Simulation summary

## Mn3P (manganese phosphide) in Cmcm, no. 63, (001) surface plane, 5.2 Å thick
HSE06 results
remark: not the ground state
calculated band gap: 0.00 eV
measured: bulk Mn3P (I-4): band gap 0 eV (a metal, no gap)

## CdBiO3 (cadmium bismuth oxide) in R3, no. 146
SevenNet-l3i5 (machine-learned potential) results
formation energy: -1.02 eV/atom